First-principles data

crystal  space group  system  functional  remark  theoretical band gap [eV]  measured
SrNi4Sn2  -  (101) film, about 8 Å thick, with Cu for the outermost Ni  HSE06  -  0.00  -
Ga₄AlNP₄  Cm  -  PBEsol+D3(BJ)  -  0.24  -
PdPt₄Zr  Cmcm  (010) surface, 17.8 Å film  HSE06  -  0.00  -
Ga₄IrFeY₂  Amm2  (110) surface, 8.9 Å film  HSE06  not the ground state  0.00  -
VTeSe4  C2/m  sheet, 2 layers  HSE06+D3(BJ)  doubtful  0.28  -
Ge₂Si  I4₁/amd  (101) surface, 11.6 Å film, hydrogen-capped  AM05  -  1.08  -
ordered Mg₀.₂₅Hg₀.₅Zn₀.₂₅S  R3m  (11-20) surface, 10.1 Å film  HSE06  -  2.30  -
orthorhombic lanthanum orthotantalate  -  -  TASK  -  4.56  -
Cd₂MgCl₆  C2/m  2D form, 3 layers  LDA  -  3.62  -
Sn5S6Se4  C2/m  sheet, 1 layer  HISS  -  2.07  bulk SnS1.2Se0.8 (alloy, P-3m1): optical gap = 1.71 eV (300 K, piezoreflectance)
CdNa₂SiS₄  I-42m  -  GGA-PBEsol  -  2.49  -
beta-CrRbCl₃  C2/m  -  HISS  not the ground state  4.30  -
CuAgYLa  F-43m  -  LDA (VWN)  -  0.00  -
AlTi₄GeN₂  P-6m2  (11-20) surface, 7.4 Å film  HISS  -  0.00  -
TcKRb₂O₄  I-4  (100) surface, 9.5 Å film  WC  doubtful: the gap is so narrow that the bands may be crossed or inverted  0.05  -
SnOsNbLi  F-43m  (110) surface, 6.7 Å film  HSE06  -  0.00  -
Rb2ZrBrCl5  I4mm  -  B3PW91  -  4.90  -
WTaO₄  Cm  2D form, 2 layers  HSE06+D3(BJ)  -  0.00  -
MnAgAl2  P4/mmm  (110) surface, 9.8 Å film  HSE06  -  0.00  -
La₂GeI₂  R-3m  -  r2SCAN+D3(BJ)-ATM  -  0.64  -
Al₄Rh₃  R-3m  (0001) surface, 6.7 Å film  GGA-PBEsol  -  0.00  -
VWSn  I4/mmm  (110) surface, 6.7 Å film  HISS  -  0.00  -
YRuSn3  I4mm  -  mBEEF  -  0.00  -
Ni₃Ru₄  C2/m  (001) surface, 7.6 Å film  HSE06  -  0.00  -
scandium orthoniobate (ScNbO₄)  C2/c  -  TASK  -  4.31  ScNbO4 (monoclinic wolframite-type, P2/c): band gap = 4.8 eV (powder, UV-vis diffuse reflectance)
Al₂Ga₂Rh₃  R-3m  (0001) surface, 13.5 Å film  GAM  -  0.00  -
Y2Co2Zn  Immm  (100) surface, 4.0 Å film  r²SCAN  -  0.00  -
Y7Ni2Se2  Imm2  -  HISS  -  0.00  -
Pt₃RhIr₃Fe₂  Cm  -  HSE06  not the ground state  0.00  -
FeMnS₂  P-4m2  2D form, 2 layers  HSE06+D3(BJ)  -  0.00  -
Sr2BeP2  Cmc21  (100) surface, 3.9 Å film  r²SCAN  -  1.84  -
Y₂MgTe₄  C2/m  (010) surface, 8.5 Å film  SCAN+rVV10  -  2.07  -